Formula & Symmetry & System & experimental value & Theory & Remark & Result \\
\hline
scandium tantalum chloride (ScTaCl$_8$) & P2, #3 & - & - & PBE+D3(BJ) & - & mean distance from the Sc site to its 6 nearest neighbours 2.535 Å \\
LaSc2LuO6 & R32 & - & - & DFT-PBE & - & density 6.377 g/cm³; mean distance to the nearest neighbour 2.127 Å; lattice constant a 5.702 Å; lattice constant c 13.87 Å; mean distance from the Lu site to its 3 nearest neighbours 2.145 Å \\
tantalum phosphide & P$\bar{6}$m2, #187 & - & TaP (I41md): density = 11.1 g/cm³ (given as specific gravity) & DFT-PBE & - & lattice constant a 3.321 Å; lattice constant c 3.335 Å; density 11.05 g/cm³; mean distance to the nearest neighbour 2.541 Å; shortest distance from P to its first shell of neighbours 2.541 Å; longest distance from P to its first shell of neighbours 2.541 Å \\
stannite copper cadmium tin selenide & I$\bar{4}$2m, #121 & - & volume = 24.26 Å³/atom (diffraction) & DFT (LDA) & - & volume 23 Å³/atom \\
tantalum titanium silicide (TaTiSi$_2$) & Cmmm, #65 & -2% biaxial strain parallel to (001) & - & DFT-PBEsol & - & density of states within about 0.2 eV of the Fermi level 0.529 states/eV per atom; energy relative to the unstrained cell 7.798 meV/atom; mean in-plane stress, positive in tension -4.121 GPa \\
MnRhAsBi & P3m1, #156 & - & - & PET-OMat-S (machine-learned potential) & - & elastic constant C44 35.96 GPa; Poisson's ratio (Hill average) 0.346; longitudinal speed of sound in a polycrystal 3.373 km/s; transverse speed of sound in a polycrystal 1.636 km/s; elastic Debye temperature 202.9 K \\
NaCl-type barium sulfide & - & under 1 GPa & BaS (NaCl structure, Fm-3m) at ambient pressure: band gap = 3.81 eV (2 K, indirect, X-Gamma) & GW (G₀W₀@LDA) & - & calculated band gap 3.6 eV \\
ordered Ga$_{0.6}$Al$_{0.4}$P$_{0.6}$As$_{0.4}$ & R3m, #160 & sheared by +3% between the [0001] and [1$\bar{1}$00] axes & - & DFT-PBEsol & - & mean distance to the nearest neighbour 2.381 Å; shortest distance from Al to its first shell of neighbours 2.367 Å; longest distance from Al to its first shell of neighbours 2.432 Å \\
ordered Sc$_{0.5}$In$_{0.25}$Al$_{0.25}$N & Pmmm, #47 & - & - & DFT-PBEsol & doubtful & mean electronic relative permittivity 10.22; long-wavelength refractive index (mean over directions) 3.197 \\
Ti-Nb-Mo compound TiNbMo$_2$ & C2/m, #12 & - & - & PET-OMat-S (machine-learned potential) & - & volume 16 Å³/atom \\
divanadium hydride & C2/m, #12 & (001)-plane biaxial strain: +3%, cell clamped out of plane & - & PET-MAD-S 1.6 (machine-learned potential) & - & energy relative to the unstrained cell 21.05 meV/atom; mean in-plane stress, positive in tension 11.47 GPa \\
Ga4TeSeS2 & P3m1 & +1.6% biaxial strain in the (0001) plane & - & SevenNet-0+D3(BJ) (machine-learned potential) & - & energy relative to the unstrained cell 2.725 meV/atom; mean in-plane stress, positive in tension 1.136 GPa \\
NaIO$_2$F$_2$ & Cmcm, #63 & - & volume = 15.43 Å³/atom (293 K, diffraction) & SevenNet-0 (machine-learned potential) & - & volume 16 Å³/atom \\
ordered CdSe$_{0.5}$Te$_{0.5}$ & P3m1, #156 & (0001)-plane biaxial strain: +2.25%, cell clamped out of plane & - & bond-order (force field) & - & energy relative to the unstrained cell 9.834 meV/atom; mean in-plane stress, positive in tension 2.146 GPa \\
CaGa6 & Pm-3m & - & - & DFT-PBEsol & doubtful: the cell is unstable against strain in DFT & elastic constant C11 96.97 GPa; elastic constant C12 11.30 GPa; elastic constant C44 -15.40 GPa \\
In2GaN3 & P-3m1 & +0.75% biaxial strain in the (10-10) plane & - & PET-OMAD-S (machine-learned potential) & without LO-TO splitting & highest zone-center phonon frequency 532 cm-1 \\
aluminum yttrium lutetium oxide (Al$_2$YLuO$_6$) & Pm, #6 & - & - & DFT-PBE & - & calculated smallest direct gap 3.845 eV \\
W-Co-Ni compound W$_2$CoNi & Pmmm, #47 & in the unit cell of W$_2$PtNi & - & DFT-PBEsol & - & calculated band gap 0.0 eV \\
SnSiGe2 & P3m1 & +2.4% uniaxial strain along [11-20], other dimensions held & - & DFT-r2SCAN & - & lowest optical phonon at the zone centre (negative if imaginary) 44.54 cm⁻¹ \\
Al3PAs2 & P3m1 & - & - & DFT-PBEsol & - & density 3.282 g/cm³; mean distance to the nearest neighbour 2.412 Å; lattice constant a 3.967 Å; lattice constant c 19.43 Å; mean distance from the Al site to its 4 nearest neighbours 2.430 Å \\
manganese zinc telluride (MnZnTe$_2$) & R3m, #160 & - & - & DFT-PBEsol & not the ground state & density 5.382 g/cm³; mean distance to the nearest neighbour 2.645 Å; lattice constant a 4.339 Å; lattice constant c 21.31 Å; shortest distance from Zn to another atom 2.629 Å \\
W$_3$TiS$_7$Se & P3m1, #156 & - & - & PBE+rVV10L & doubtful: it includes the strain energy of another functional's geometry & formation energy -0.9 eV/atom \\
ordered Hf$_{0.5}$Ti$_{0.5}$O$_2$ & Pmn2$_1$, #31 & -2.4% biaxial strain parallel to (010) & Hf0.5Ti0.5O2 (orthorhombic, Pbcn): optical gap = 3.42 eV (nanostructure, nanocrystalline sputtered film, allowed indirect transition, optical transmission) & DFT (LDA) & - & calculated band gap 3.7 eV \\
Pb$_3$Zn$_3$S$_5$Se & P3m1, #156 & - & - & MACE-MPA-0 (machine-learned potential) & - & volume 27 Å³/atom \\